Task: estimate the r²SCAN+rVV10 result for SrAs (No. 166).
Answer: cell volume per atom 30.6 A^3/atom

Task: estimate the r²SCAN result for Sc2NiPd (No. 225).
Answer: cell volume per atom 16.8 A^3/atom

Q: What does r²SCAN+rVV10 give for CuAl2Te3I (No. 8)?
A: The cell volume per atom is 30.5 A^3/atom.

Q: What does r²SCAN+rVV10 give for SmOCl (No. 166)?
A: The cell volume per atom is 20.4 A^3/atom.
Experiment gives SmOCl (P4/nmm) a volume of 17.76 Å³/atom (diffraction).

Q: What does r²SCAN+rVV10 give for K4Pt3 (No. 166)?
A: The cell volume per atom is 31.4 A^3/atom.

Task: estimate the r²SCAN+rVV10 result for LuHO (No. 216).
Answer: cell volume per atom 11.2 A^3/atom

Q: What does r²SCAN give for LiSrCo4Si4 (No. 123)?
A: The cell volume per atom is 15.1 A^3/atom.

Task: estimate the r²SCAN+rVV10 result for Ca2Au2SiAs (No. 187).
Answer: cell volume per atom 21.9 A^3/atom